crystal & space group & system & functional & remark & computed band gap [eV] & expt. \\
\hline
NaAlBiH & P6$_3$mc & - & DD-PBE0 & - & 1.43 & - \\
Mg3SSe2 & Immm & +1% biaxial strain in the (001) plane & PBEsol+SOC & - & 1.89 & - \\
CuNbO$_3$ & C2/m & (001) plane strained biaxially by -2% & HSE06 & - & 2.48 & unstrained CuNbO3 (C2/m): band gap 2.0 eV (approximate value) \\
MnNiSi4 & P4/mmm & - & rSCAN & - & 0.00 & - \\
Fe$_2$Si & P-3m1 & - & HSE12s & - & 0.00 & - \\
BeS & P4$_2$/mnm & [001] axis strained uniaxially by +0.5% & LDA (VWN) & - & 3.12 & unstrained BeS (F-43m): band gap 5.5 eV \\
AgRhCo$_4$Al$_6$ & I4/mmm & - & PBEsol & - & 0.00 & - \\
Y$_2$Ag$_4$GaSi$_3$ & Amm2 & - & LDA & - & 0.00 & - \\
TiMo2CN2 & P3m1 & - & WC & - & 0.00 & - \\
Ag$_2$NiO$_2$ & R-3m & - & HSE06 & doubtful: it relaxed to a cell whose proportions differ from the given one's by over 8% & 0.00 & Ag2NiO2 (C2/m): band gap 0 eV (a metal, no gap) \\
chalcopyrite CdSnAs2 & I-42d & -1.5% biaxial strain in the (100) plane & HSE06 & - & 0.30 & unstrained CdSnAs2 (chalcopyrite, I-42d): band gap 0.26 eV (0 K) \\
MgZnPb$_2$As$_4$ & I-4 & [100] axis strained uniaxially by +1.2% & LDA & - & 0.00 & - \\